DFT results

According to OFR2, Nb$_6$InS$_8$ (P3) has a DOS within ~0.4 eV of E$_F$ of 0.329 states/eV per atom.
According to LDA, substitutional Cl on the Se site in MoCu$_3$Se$_4$ (P$\bar{4}$3m) (1 out of 16) (remark: doubtful: it includes the strain energy of another functional's geometry) has a substitutional energy of 0.56 eV.
At the TM level, Hf$_2$TaMoNb$_2$ (Imma) shows a DOS within ~0.4 eV of E$_F$ of 1.300 states/eV per atom.
According to r2SCAN, neutral O at an interstitial site in YPd$_7$Si$_2$ (I4/mmm) (calculated in a cell of 30 atoms) has a maximum host-atom displacement Δr$_{max}$ of 0.340 Å.
At the PET-OMat-S (machine-learned potential) level, substitutional In on the Ir site in IrCoGe$_4$ (P4/mmm) (1 out of 4) shows a substitutional energy of 2.05 eV.
According to r2SCAN+D3(BJ), substitutional I on the Se site (site 2 of 4) in In$_5$Ga$_3$Se$_4$S$_4$ (P1) (1 out of 8) (remark: doubtful: it includes the strain energy of another functional's geometry) has a substitutional energy of 1.49 eV.
At the PET-OMAD-S (machine-learned potential) level, Mg$_5$AuZn$_2$ (I4/mcm) shows a polycrystalline shear modulus in the Voigt-Reuss-Hill approximation of 26.75 GPa, an E$_{Hill}$ of 68.43 GPa, a C$_{11}$ of 88.13 GPa, a C$_{12}$ of 46.58 GPa, a C$_{13}$ of 35.55 GPa and a C$_{33}$ of 63.75 GPa.
According to MACE-MPA-0 (machine-learned potential), Pd$_6$Ga$_6$Al$_2$Cd (R$\bar{3}$) has a volume of 17.1 Å³ per atom.
According to LDA, Nb$_2$CSe$_2$ (C2/m) has a DOS within ~0.4 eV of E$_F$ of 0.258 states/eV per atom.
According to rVV10, BiNO$_4$ (Aem2) has an E$_{form}$ of -0.79 eV atom⁻¹.
At the PET-OMat-S+D3(BJ) (machine-learned potential) level, a neutral S monovacancy (site 4 of 4) in BeHg$_3$S$_4$ (Cm) (32-site supercell, all Δμ = 0 relative to the elemental phases) shows a formation enthalpy of 0.93 eV.
According to LDA, HgZnTe$_2$ (I$\bar{4}$2d) (remark: doubtful: it includes the strain energy of another functional's geometry) has an E$_{form}$ of -0.27 eV atom⁻¹.
At the r2SCAN level, NbIr (P4/mmm) shows a DOS within ~0.4 eV of E$_F$ of 0.781 states/eV per atom.
According to GFN1-xTB (tight binding), substitutional O on the S site in Zr$_4$CuSe$_4$S$_4$ (I$\bar{4}$m2) (1 out of 8) has a DOS within ~0.4 eV of E$_F$ of 1.631 states/eV per atom.
At the TM level, La$_4$Al$_3$InSe$_8$ (Cm) (remark: doubtful: it includes the strain energy of another functional's geometry) shows a mixing enthalpy with respect to Pmc21 LaInSe$_2$ and Pmc21 LaAlSe$_2$ of 2.652 meV atom⁻¹.
At the r2SCAN level, substitutional Se on the As site in In$_4$NP$_2$As (Pm) (1 out of 4) shows an a-axis lattice constant of 7.011 Å, a b-axis lattice constant of 4.055 Å, a c-axis length of 7.076 Å, a ⟨d$_{NN}$⟩ (dopant site, 4-fold coordination) of 2.702 Å and a ΔV$_{atom}$/V$_{atom}$ of 0.478 %.
At the HSE06 level, a neutral S monovacancy in MgZnS$_2$ (I$\bar{4}$2d) (calculated in a cell of 32 atoms) shows a calculated width of the largest electronic gap close to E$_F$ of 2.825 eV and a calculated ε(lowest unoccupied) − ε(highest occupied) of 2.825 eV.
According to mBEEF, the (100) surface plane of In$_3$B$_2$PAs$_4$ (Imm2) (5.7-Å-thick slab) has a DOS within ~0.2 eV of E$_F$ of 0.137 states/eV per atom.
According to r2SCAN, AgInS$_2$ (Pmn2$_1$) has a volume of 25.0 Å³ per atom. Measurements on AgInS2 (R-3m) find a volume of 19.76 Å³/atom (diffraction).
At the r2SCAN level, the (11-20) surface of SnGe3Se3Te (R3m) (8.1 Å film) shows a γ$_{surf}$ of 0.23 J/m².
According to HSE06, the (0001) surface plane of Ta$_5$W$_2$ (R$\bar{3}$m) (13.0-Å-thick slab) (remark: doubtful: it includes the strain energy of another functional's geometry) has a γ$_{surf}$ of 3.56 J/m².
At the PBEsol+SOC level, the (001) surface plane of PuSb (Fm$\bar{3}$m) (15.3-Å-thick slab) shows a DOS within ~0.2 eV of E$_F$ of 3.629 states/eV per atom, a largest on-site spin moment of 4.697 μ_B and a largest orbital moment magnitude on any atom of 3.038 μ_B.
According to r2SCAN, the (10$\bar{1}$0) surface plane of CrGe (P6/mmm) (5.7-Å-thick slab) (remark: doubtful) has a γ$_{surf}$ of 1.34 J/m².
According to rVV10, Mo substituting for In in β-InSe (P63/mmc) (1 in 16) (remark: doubtful: the moment doesn't fit the electron count, so bands are partly filled on this k-mesh) has a total magnetization of the cell of 2.778 μ_B and a largest on-site spin moment of 1.715 μ_B.